Simulation summary

[DFT (PBEsol)] KAgHfS3 (Cmcm) (remark: doubtful): mh* (harmonic average over directions) = 0.536 m₀
[DFT (PBEsol)] Cl6InLi2Rb (R-3) (remark: doubtful): mh* (harmonic average over directions) = 1.577 m₀
[DFT (PBEsol)] ordered Mg0.5Cd0.5Se (I-42d): mh* (harmonic average over directions) = 0.344 m₀, G_VRH = 15.05 GPa, VRH-averaged elastic modulus E = 40.99 GPa, elastic tensor component C11 = 60.41 GPa, elastic tensor component C12 = 43.53 GPa, elastic tensor component C13 = 43.78 GPa
[DFT (PBEsol)] CdBe2Se3 (Cc): mh* (harmonic average over directions) = 0.403 m₀
[r2SCAN meta-GGA] Sn2SO3 (R-3m): mh* (harmonic average over directions) = 5.822 m₀, G_VRH = 50.40 GPa, VRH-averaged elastic modulus E = 126.2 GPa, energy of mixing ΔE_mix (reference states: SnS2 and SnO2, both in space group Fd-3m) = -6.902 meV per atom, Poisson's ratio νH in the Hill approximation = 0.252, vL (polycrystal) = 5.351 km s⁻¹
[DFT-LDA] Ba4SbTe2Cl (I4/mmm): mh* (harmonic average over directions) = 0.331 m₀
[rev-vdW-DF2] beta-indium(II) selenide (P6_3/mmc) (remark: doubtful: the gap is so narrow that the bands may be inverted): mh* (harmonic average over directions) = 0.078 m₀; vs experiment: InSe (3-layer polytype, R3m): hole mass 0.73 m_e (in the basal plane, photoluminescence of acceptor levels)
[r2SCAN meta-GGA] ClFeO4W (P4/nmm), two-dimensional structure, layer count 2 (remark: not the ground state; doubtful): mh* (harmonic average over directions) = 3.103 m₀